DFT results

MACE-MPA-0 (machine-learned potential) predicts that RuPC (Pmm2) has a volume of 11.3 A^3/atom.

DFT-PBE predicts that LuMn4Al8 (I4/mmm) has a volume of 14.9 A^3/atom.

PET-MAD-S 1.6 (machine-learned potential) gives LuGaO3 (P6_3/mmc) ((11-20) in-plane biaxial strain of -2.4%) a volume of 11.6 A^3/atom.

DFT-PBEsol gives HfZrN2 (Pmmn) a volume of 11.6 A^3/atom.

DFT-PBEsol gives zinc blende AlP ((001) in-plane biaxial strain of -1%) a volume of 20.2 A^3/atom.

DFT (LDA) gives GeBi4Te7 (P-3m1) a volume of 31.5 A^3/atom.

MACE-MPA-0 (machine-learned potential) predicts that ScBN2 (P3m1) has a volume of 9.9 A^3/atom.

DFT-PBEsol predicts that Pt3Cu2Hg3 (P4mm) (-1% biaxial strain in the (001) plane) has a volume of 16.1 A^3/atom.

PBE+D3(BJ) predicts that CaSe3 (Pmm2) has a volume of 25.4 A^3/atom.

DFT-PBEsol gives WO2 (P2_1/c) a volume of 9.9 A^3/atom. Measurements on WO2 (P21/c) find a volume of 11.09 Å³/atom (diffraction).

EAM (force field) predicts that Re (Fm-3m) has a volume of 14.8 A^3/atom. In experiments on Re (P63/mmc), the volume is 14.71 Å³/atom (diffraction).

rigid-ion Morse (force field) predicts that TiSi2O6 (C222) has a volume of 15.5 A^3/atom.

DFT-PBEsol predicts that Mg2TiZrO6 (P4/mcc) has a volume of 11.3 A^3/atom.

DFT (LDA) predicts that Cs2RbBiF6 (Fm-3m) has a volume of 21.8 A^3/atom. Experiment gives it a volume of 22.96 Å³/atom (diffraction).

PET-OMat-S (machine-learned potential) gives L10 PtZn ((001) in-plane biaxial strain of -2%) a volume of 14.4 A^3/atom. In the lab, unstrained PtZn (P4/mmm) shows a volume of 14.40 Å³/atom (diffraction).

DFT-PBE predicts that Sc2YAl3N6 (C2/m) has a volume of 11.0 A^3/atom.

DFT-r2SCAN gives TiTaNbN3 (C2/c) a volume of 10.3 A^3/atom.

MACE-MPA-0 (machine-learned potential) predicts that SrCuOS (Pm) (-3% uniaxial strain along [100]) has a volume of 17.9 A^3/atom.

DFT-r2SCAN predicts that TiTaSi (Ima2) has a volume of 15.7 A^3/atom.

PET-OMat-S (machine-learned potential) predicts that GeSb2Te4 (I-4m2) (at 4 GPa) has a volume of 29.8 A^3/atom.

PET-OMAD-S (machine-learned potential) gives tetragonal ZrOS (P4/nmm) a volume of 13.4 A^3/atom. As measured, ZrOS (P213) has a volume of 15.40 Å³/atom (diffraction).

PET-OMat-S (machine-learned potential) gives full-Heusler VFe2Al a volume of 11.6 A^3/atom.

DFT-PBEsol predicts that ordered Hf0.5Ti0.5O2 (I-4m2) ((001) in-plane biaxial strain of -1.2%) has a volume of 12.5 A^3/atom.

rev-vdW-DF2 gives ordered W0.5Mo0.5Te2 (P-6m2) a volume of 25.4 A^3/atom.

PET-MAD-S 1.6 (machine-learned potential) gives MoB2 (P63/mmc) (+2.25% uniaxial strain along [1-100]) a volume of 9.3 A^3/atom. When unstrained MoB2 (P6/mmm) is measured, the volume is 8.27 Å³/atom (diffraction).

PBE+D3(BJ) gives Al3Ga3N4As2 (Amm2) a volume of 14.8 A^3/atom.

DFT-PBEsol predicts that tetrataenite (NiFe) ((001) in-plane biaxial strain of +2%) has a volume of 11.0 A^3/atom. As measured, unstrained NiFe (P4/mmm) has a volume of 11.49 Å³/atom (diffraction).

DFT (LDA) predicts that hexagonal GeSb4Te7 (P-3m1) (uniaxially strained by -0.5% along [0001]) has a volume of 29.9 A^3/atom.

vdW-DF-C09 gives Li2O (Pn-3m) a volume of 12.5 A^3/atom. Measurements on Li2O (Fm-3m) find a volume of 8.22 Å³/atom (diffraction).

DFT (LDA) predicts that tetragonal SiS2 (I-42d) has a volume of 20.7 A^3/atom. Measurements on it find a volume of 21.34 Å³/atom (diffraction).

DFT-PBEsol gives Mn3Co3Si2 (P-4m2) a volume of 10.8 A^3/atom.

rigid-ion Morse (force field) predicts that BaFe2TiO6 (R3) has a volume of 11.9 A^3/atom.